Simulation summary

Crystal, Space group, System, observed, Functional, Remark, Result
CrB-type tantalum monoboride, -, -, "density 14 g/cm³ (CrB type, pycnometer), a = 3.276, b = 8.669, c = 3.157 Å (diffraction, on the paper's own axes)", DFT (r2SCAN), -, ρ 14.14 g cm⁻³; avg. NN distance rNN 2.143 Å; unit-cell parameter a 3.281 Å; unit-cell parameter b 8.694 Å; c lattice constant 3.157 Å; average of the 7 shortest interatomic distances from the Ta site 2.427 Å
trigonal Mg₂PbS₃, P-3m1, -, -, DFT (r2SCAN), without LO-TO splitting, highest Γ-point phonon frequency 350 cm-1
tetragonal CaMgS₂, P4/mmm, -, -, DFT (PBEsol), without LO-TO splitting, highest Γ-point phonon frequency 322 cm-1
monoclinic TiSTe, C2/m, -, -, DFT (LDA), -, formation energy -1.14 eV/atom
GdOBr, P4/nmm, -, -, DFT (PBEsol), -, formation energy -2.17 eV/atom
rhombohedral ordered HgSe₀.₂₅Te₀.₇₅, R3m, -, -, DFT (r2SCAN), -, formation energy -0.20 eV/atom
trigonal RbFeO₆Cl, P312, -, -, DFT (r2SCAN), -, average volume per atom 13.5 Å³/atom
MnP-type tungsten phosphide, -, uniaxially strained by -1% along [100], "unstrained WP (Pnma): electron–phonon coupling constant 0.453 (single crystal, by McMillan's formula, McMillan formula)", DFT (r2SCAN), -, electron-phonon coupling constant λ 0.483; electron mean free path λ (300 K) 4.606 nm
tetragonal LaMnAs, P4/nmm, -, -, rVV10, -, density of states within about 0.2 eV of the Fermi energy 0.643 states/eV per atom; degree of spin polarisation around EF -27.82 %; isotropic shear modulus μ (Hill approximation) 40.67 GPa; Hill-averaged Young's modulus 101.9 GPa; c11 137.1 GPa; c12 71.67 GPa
rhombohedral SrNiAuCd, R3m, (11-20)-plane biaxial strain: +3%, -, DFT (r2SCAN), -, density of states within about 0.2 eV of the Fermi energy 0.433 states/eV per atom; Fermi velocity averaged over the Fermi surface 5.547 10⁵ m/s; mean in-plane stress σ∥ (positive = tensile) 1.925 GPa
rhombohedral HgGeF₆, R-3, -, -, hybrid DFT (HSE06), -, calculated electronic band gap 4.87 eV
CaScCu2Pb2, P-3m1, -, -, hybrid DFT (HSE06), without LO-TO splitting, highest Γ-point phonon frequency 212 cm-1